Calculated properties

| formula | space group | case | theory | remark | result | experiment |
|---|---|---|---|---|---|---|
| ordered Sn₀.₅Si₀.₅O₂ | Cmmm | +2% biaxial strain in (001), no Poisson relaxation | HSE06@PBE | - | calculated min. direct gap 3.535 eV | - |
| SrTiO3 | R3m | - | vdW-DF-cx+U | doubtful | mean atomic volume 12.1 A^3/atom | SrTiO3 (Pm-3m): volume 11.91 Å³/atom (diffraction) |
| monoclinic HfO2 | P21/c | - | HSE06@PBE | - | calculated min. direct gap 5.940 eV | smallest direct gap 5.61 eV (monoclinic, powder, 300 K, diffuse reflectance) |
| TaV₃O₈ | Amm2 | - | PBEsol | - | mean density of states in a window of roughly ±0.4 eV centred on EF 0.404 states/eV per atom; electron spin polarization in an energy window around EF 79.53 %; maximum site-projected spin moment 1.616 Bohr magnetons | - |
| ordered RuGe₀.₂₅Si₀.₇₅ | R3 | biaxially strained by +1% in the (0001) plane | PBEsol | - | mean atomic volume 13.4 A^3/atom | - |
| NbTi₃C₄ | R3̄m | biaxially strained by +2% in the (0001) plane | GFN1-xTB (tight binding) | - | E_strain 10.98 meV atom⁻¹; direction-averaged in-plane stress σip (positive for tension) 8.810 GPa | - |
| Nb2TiO6 | P-3m1 | - | PBEsol | - | mean density of states in a window of roughly ±0.2 eV centred on EF 0.958 states/eV per atom; electron spin polarization in an energy window around EF 4.14 % | - |
| ordered Sb₂S₁.₅Te₁.₅ | - | atomically thin sheet, biaxial strain ε∥ = +2% | HSEsol | doubtful | electron affinity (EA) 5.25 eV | - |
| Na₂Ag₃Cl₅ | C2/m | biaxially strained by -2% in the (100) plane | SevenNet-l3i5 (machine-learned potential) | - | mean atomic volume 22.3 A^3/atom | - |
| PbZnI₄ | P3m1 | lattice fixed to that of PbCdI₄ | SCAN | - | calculated min. direct gap 2.125 eV | - |
| Zn4S3Se | P3m1 | - | PBEsol | - | mean atomic volume 19.9 A^3/atom | - |
| ScLuAl₂O₆ | P3̄m1 | - | PET-OMat-S (machine-learned potential) | - | mean atomic volume 11.0 A^3/atom | - |
| Ag₄In₇Sb | R3m | - | SevenNet-0 (machine-learned potential) | without LO-TO splitting | top zone-centre optical mode 117 cm^-1 | - |
| Li₈SiGeO₈ | Amm2 | uniaxial strain ε = -0.5% along [010] | PBE+D3 | - | effective mass of electrons 0.64 mₑ | - |
| AlBP₂ | Pm | uniaxial strain ε = -1% along [001] | PBE0@PBE | - | calculated min. direct gap 2.096 eV | - |
| Ga₃AlB₂N₆ | Cm | - | MACE-MPA-0 (machine-learned potential) | - | mean atomic volume 13.2 A^3/atom | - |
| Na₆CS | P6̄m2 | - | r2SCAN | - | mean density of states in a window of roughly ±0.2 eV centred on EF 0.177 states/eV per atom | - |
| TaSe2 | - | sheet, -1% uniaxial strain in its plane, at right angles to a shortest lattice vector | PBE | - | frequency of the lowest Γ-point optical mode (negative values denote imaginary frequencies) 131.5 cm^-1 | - |
| K₂Se₅ | P2₁2₁2₁ | - | PBEsol+D3(BJ) | doubtful: the k-points may have missed a band edge, or a crossing of bands | effective mass of electrons 0.89 mₑ | - |
| ordered Sn₀.₇₅Si₀.₂₅O₂ | P2 | +3% strain along [100], no Poisson relaxation | PBEsol | - | mean nearest-neighbour distance 1.917 Å; shortest O–neighbor distance in the first coordination shell 1.806 Å; longest O bond length in the first coordination shell 2.107 Å | - |
| BAlAsSb | R3m | - | PET-OMat-S (machine-learned potential) | - | single-crystal elastic constant C44 44.68 GPa | - |
| ordered Ga₂S₁.₅Te₁.₅ | Immm | - | r²SCAN+rVV10 | - | calculated E_gap 0.00 eV | - |
| CoAg2Cu2 | R3m | +1.5% biaxial strain in the (0001) plane, other dimensions held | PBEsol | - | mean nearest-neighbour distance 2.620 Å; shortest Cu–neighbor distance in the first coordination shell 2.485 Å; longest Cu bond length in the first coordination shell 2.725 Å | - |
| GeSe₂ | - | atomically thin sheet, biaxial strain ε∥ = +1.6% | r2SCAN | - | mean nearest-neighbour distance 2.578 Å; out-of-plane distance between the outermost atoms 2.951 Å; shortest Se–neighbor distance in the first coordination shell 2.578 Å; longest Se bond length in the first coordination shell 2.578 Å | - |
| Au₃Ga | Pm3̄m | - | LDA | - | single-crystal elastic constant C44 26.48 GPa; Poisson's ratio from the Hill-averaged bulk and shear moduli 0.450; aggregate compressional wave velocity VP 3.345 km s⁻¹; polycrystalline shear wave velocity 1.008 km s⁻¹; Debye temperature derived from elastic moduli 134.2 K | - |
| C14 Laves phase TiFe2 | P63/mmc | +2% biaxial strain in the (11-20) plane | PBEsol | - | calculated E_gap 0.00 eV | - |
| KLaTi₂O₆ | I4̄2m | - | PBEsol | - | formation enthalpy -3.14 eV per atom | - |
| ordered Ge₀.₇₅Si₀.₂₅O₂ | Imm2 | - | SevenNet-0 (machine-learned potential) | - | mean atomic volume 9.3 A^3/atom | - |
| GaAl2Sb3 | Imm2 | - | optB88-vdW | - | mean atomic volume 30.4 A^3/atom | - |
| Y2ScInN4 | C2/m | - | PBE | - | calculated E_gap 0.96 eV | - |
| Co | Fm-3m | - | PBE | - | Debye temperature derived from elastic moduli 500.7 K | Debye temperature 410 K (cubic) |
| Hg2STe | P4/mmm | on the lattice of Eu2STe | PBE | - | mean nearest-neighbour distance 3.118 Å; Hg-site bond length averaged over the 6 nearest neighbours 3.120 Å | - |